CsSrInI6 (P312) was studied in GGA-PBEsol, where its V/N equals 51.2 Å^3/atom.
Within MACE-MPA-0 (machine-learned potential), Sr2Cu2ZnO2Se2 (I4/mmm) is found to have a V/N of 17.3 Å^3/atom.
CdZn7S8 (P3m1) was studied in PET-MAD-S 1.6+D3(BJ) (machine-learned potential), where its V/N equals 19.9 Å^3/atom.
Zr6WPt (I4/mmm) was studied in vdW-DF-cx, where its V/N equals 20.1 Å^3/atom.
Within LAK, PbMg4SeTe4 (I4/mmm) (at 2 GPa) is found to have a V/N of 26.9 Å^3/atom.
Hf2Ta3VC6 (P3m1) was studied in HSE06 hybrid DFT, where its V/N equals 11.1 Å^3/atom.
Ti2AgAl3 (Cmmm) was studied in TM, where its V/N equals 15.9 Å^3/atom.
Pd5Ag3 (Cmmm) (+1.6% uniaxial strain along [010]) was studied in HSE06 hybrid DFT, where its V/N equals 15.9 Å^3/atom.
Within vdW-DF2, rock-salt CsF (+0.75% biaxial strain in the (001) plane) is found to have a V/N of 28.5 Å^3/atom. In the lab, unstrained CsF (Fm-3m) shows a volume of 27.11 Å³/atom (diffraction).
fcc Ti was studied in PET-OMAD-S (machine-learned potential), where its V/N equals 16.7 Å^3/atom. In the lab, Ti (P63/mmc) shows a volume of 17.66 Å³/atom (diffraction).
VCrIr3Mn3 (P-6m2) (+2% uniaxial strain along [11-20]) was studied in DFT-LDA, where its V/N equals 12.2 Å^3/atom.
TaZr3C2N2 (P-6m2) was studied in r2SCAN meta-GGA, where its V/N equals 12.0 Å^3/atom.
Within PET-OMat-S (machine-learned potential), W2NiAl3 (R-3m) is found to have a V/N of 14.0 Å^3/atom.
CoNiB2 (Pmn21) was studied in GGA-PBEsol, where its V/N equals 7.7 Å^3/atom.
Within GGA-PBEsol, Ba2SrCaTe4 (P2/m) is found to have a V/N of 37.6 Å^3/atom.
Within HSE06 hybrid DFT, rhombohedral BaBiO3 (R-3) (-0.8% uniaxial strain along [0001]) is found to have a V/N of 16.4 Å^3/atom. Measurements on unstrained BaBiO3 (R-3) find a volume of 16.58 Å³/atom (diffraction).
Within r²SCAN+D3(BJ), SrMgZnGa2 (I-4m2) is found to have a V/N of 21.4 Å^3/atom.
Within PET-OMAD-S (machine-learned potential), IrAgCu3 (Cm) (+2.4% biaxial strain in the (001) plane) is found to have a V/N of 13.5 Å^3/atom.
Nb2GaAl3 (R-3m) (at 3 GPa) was studied in r2SCAN meta-GGA, where its V/N equals 15.3 Å^3/atom.
Within GGA-PBEsol, ZrOTe (P4/nmm) is found to have a V/N of 19.4 Å^3/atom.
Within PBEsol0, CdCN2 (R-3m) is found to have a V/N of 13.0 Å^3/atom. In experiments on it, the volume is 13.10 Å³/atom (diffraction).
Within GGA-PBEsol, TaNbCo2Ge2 (P-4m2) is found to have a V/N of 15.0 Å^3/atom.
Within SCAN+rVV10, Cs2LiYBr6 (Fm-3m) is found to have a V/N of 32.9 Å^3/atom.
Within r2SCAN meta-GGA, CoNiAl5 (Cm) is found to have a V/N of 13.5 Å^3/atom.